{"compound": "platinum", "expt.": "bulk modulus 277 GPa (isothermal)", "method": "PBE", "bulk modulus [GPa]": 250}
{"compound": "Zr2TiB6", "space_group": "R-3m", "method": "PBEsol", "bulk modulus [GPa]": 253}
{"compound": "SrCa", "space_group": "P4/mmm", "method": "PET-OMAD-S (machine-learned potential)", "bulk modulus [GPa]": 14}
{"compound": "CaAg3", "space_group": "Pm-3m", "method": "PBEsol", "bulk modulus [GPa]": 68}
{"compound": "CuAu-ordered GaAlN2", "space_group": "P-4m2", "method": "PBEsol", "bulk modulus [GPa]": 196}
{"compound": "CuAl5", "space_group": "P4/mmm", "method": "PBEsol", "bulk modulus [GPa]": 95}
{"compound": "BaPd2P2", "space_group": "I4/mmm", "method": "PET-OMAD-S (machine-learned potential)", "bulk modulus [GPa]": 105}
{"compound": "zinc(II) selenide", "space_group": "Fm-3m", "expt.": "ZnSe (cubic ZnS type, F-43m): bulk modulus 60 GPa (mean cation polyhedral modulus, equals crystal's by symmetry)", "method": "PET-OMAD-S (machine-learned potential)", "bulk modulus [GPa]": 77}
{"compound": "ordered Ba0.25Sr0.75O", "space_group": "Pm-3m", "method": "PET-OMAD-S (machine-learned potential)", "bulk modulus [GPa]": 85}
{"compound": "ordered Sc0.5Al0.5N", "space_group": "P4/mmm", "system": "+1.2% [110] uniaxial strain", "method": "PBEsol", "bulk modulus [GPa]": 221}
{"compound": "L12 Pd3Ti", "space_group": "Pm-3m", "method": "PET-OMAD-S (machine-learned potential)", "bulk modulus [GPa]": 189}
{"compound": "rock-salt yttrium monosulfide", "space_group": "Fm-3m", "system": "external pressure of 0.5 GPa", "expt.": "YS (Fm-3m): bulk modulus 93 GPa (powder, high-pressure energy-dispersive XRD)", "method": "PBEsol", "bulk modulus [GPa]": 106}